Simulation summary

[HSE06+D3(BJ)] platinum telluride PtTe (space group No. 166), (0001) biaxial strain, ε = +0.8%: computed electronic band gap = 0.0 eV [expt.: unstrained PtTe (R-3m): band gap 0 eV (a metal, no gap)]
[HSE12] barium platinum oxide Ba2PtO4 (space group No. 55): cell volume per atom = 16 Å³ per atom
[PBE0-1/3+SOC] Be2MgSeS2 (space group No. 9), under uniaxial strain of -1.2% in the [001] direction: computed electronic band gap = 4.9 eV
[PBEsol] Ga5P4Sb (space group I-4m2), on the lattice of Ga5As4Sb (remark: without LO-TO splitting): highest Γ-point phonon frequency = 330 cm⁻¹
[PBEsol] hafnium zirconium carbide HfZr2C (space group No. 65): lowest zone-center optical phonon frequency (negative if imaginary) = 112.4 cm⁻¹
[SCAN] strontium lanthanum iron oxide Sr2LaFeO6 (space group No. 225), using the Ba2LaFeO6 cell parameters: magnetic moment = 0.3 μB/atom
[PBEsol] Al4As3Sb (space group P3m1): computed electronic band gap = 0.6 eV
[HSE06] Ag3AsS2Te2 (space group C2): computed electronic band gap = 1.0 eV
[GLLB-SC] Sr4Se3S (space group Pm-3m): directionally averaged hole effective mass (harmonic mean) = 0.563 m₀
[RPA@r2SCAN] zirconium niobium carbide ZrNbC2 (space group No. 160): formation energy from the elements = -0.6 eV per atom
[HSE06] molybdenum nitride Mo3N (space group No. 167), using the Ti3N cell parameters: DOS within ~0.2 eV of E_F = 0.545 states/eV per atom
[HSE06] AlLaSeS (space group No. 6), (001) biaxial strain, ε = -0.8%: lattice parameter along the a axis = 4.197 Å, lattice constant b = 4.066 Å, c = 5.801 Å, ρ = 4.912 g cm⁻³, average nearest-neighbor distance ⟨d_NN⟩ = 2.578 Å, d_min(La–first shell) = 3.036 Å
[evGW0@PBEsol] GeBi4Te7 (space group No. 164), under uniaxial strain of -2.4% in the [11-20] direction: computed electronic band gap = 0.8 eV [expt.: unstrained GeBi4Te7 (layered, alternating Bi2Te3 quintuple and GeBi2Te4 septuple layers, PbBi4Te7 type, P-3m1): band gap 0.17 eV (single crystal, 23 K, ARPES)]
[HSE06] intermetallic Rh2FeAl (space group No. 123): lowest zone-center optical phonon frequency (negative if imaginary) = 154.3 cm⁻¹
[TASK] thallium indium molybdenum oxide TlInMo2O8 (space group No. 164) (remark: doubtful): electron effective mass m* = 3.13 m₀
[r2SCAN+SOC] scandium tantalum tin germanide Sc4Ta4Sn3Ge (space group No. 107): DOS within ~0.4 eV of E_F = 0.707 states/eV per atom
[HSE06] TiO3 (space group P63/mmc): DOS within ~0.2 eV of E_F = 0.106 states/eV per atom
[PBEsol] intermetallic AgCd (space group No. 123): ρ_ab (phonon-limited, 300 K) = 3.685 μΩ·cm, 300 K lattice-scattering resistivity along c = 3.808 μΩ·cm, EPC constant λ = 0.257, electron mean free path λ (300 K) = 24.66 nm [expt.: AgCd (Pm-3m): resistivity 6.6 μΩ cm (298 K)]
[HSE06] LaMg6In2 (space group P4/mmm), on the lattice of SrMg6In2: DOS within ~0.2 eV of E_F = 0.346 states/eV per atom
[HISS+SOC] indium telluride In2Te (space group No. 63), (100) biaxial strain, ε = -1%: DOS within ~0.2 eV of E_F = 0.281 states/eV per atom, energy relative to the unstrained structure = 1.041 meV/atom, average in-plane normal stress (+ tensile, − compressive) = -0.540 GPa
[rVV10] Ca2Zn2In (space group Immm): DOS within ~0.2 eV of E_F = 0.516 states/eV per atom
[HSE06+D3] indium monoselenide (space group No. 12), -4.5% uniaxial deformation along [001], cell otherwise fixed: lowest zone-center optical phonon frequency (negative if imaginary) = 64.55 cm⁻¹
[PBEsol] magnesium beryllium cadmium telluride MgBe4CdTe6 (space group No. 143): total (electronic + ionic) dielectric constant = 9
[PBEsol] zinc lanthanum indium silicide Zn2LaInSi (space group No. 107), using the Mg2LaInSi cell parameters: DOS within ~0.2 eV of E_F = 0.579 states/eV per atom, intraband plasma frequency ω_p (isotropic average) = 4.355 eV, basal-plane Drude plasma energy ħω_p = 4.137 eV, c-axis unscreened plasma energy = 4.762 eV, product of resistivity and electron mean free path, averaged over directions = 14.63 10⁻¹⁶ Ω m², ρλ perpendicular to the c-axis = 15.71 10⁻¹⁶ Ω m²
[r2SCAN] LaTaO4 (space group Cmc21), -1% uniaxial strain along [010] (remark: without LO-TO splitting): highest Γ-point phonon frequency = 828 cm⁻¹ [expt.: unstrained LaTaO4 (P21/c): highest zone-centre phonon 832 cm⁻¹ (polycrystal, 97.5% dense, infrared reflectivity fit)]
[HSE12s] sodium lithium beryllium arsenide NaLiBe2As2 (space group No. 164): computed electronic band gap = 2.0 eV
[MACE-MPA-0 (machine-learned potential)] HfLaSrBaO6 (space group No. 8) (remark: doubtful: the cell and its end members may not have kept one structure): energy of mixing ΔE_mix (reference states: Ba2LaHfO6 and Sr2LaHfO6, both in space group C2/m) = 3.759 meV/atom
[MACE-MPA-0 (machine-learned potential)] BaTiS3 (space group P4mm): cell volume per atom = 23 Å³ per atom [expt.: BaTiS3 (P63/mmc): volume 22.92 Å³/atom (diffraction)]
[r2SCAN] CsKBrI (space group R3m), +1% uniaxial strain along [0001] (remark: without LO-TO splitting): highest Γ-point phonon frequency = 113 cm⁻¹
[r2SCAN+rVV10] HfNi5 (space group F-43m): cell volume per atom = 12 Å³ per atom
[SOGGA] AgAu2PSe4 (space group I222), at 1.5 GPa: cell volume per atom = 21 Å³ per atom
[PET-MAD-S 1.6 (machine-learned potential)] intermetallic LaY2Cd3 (space group No. 164): cell volume per atom = 27 Å³ per atom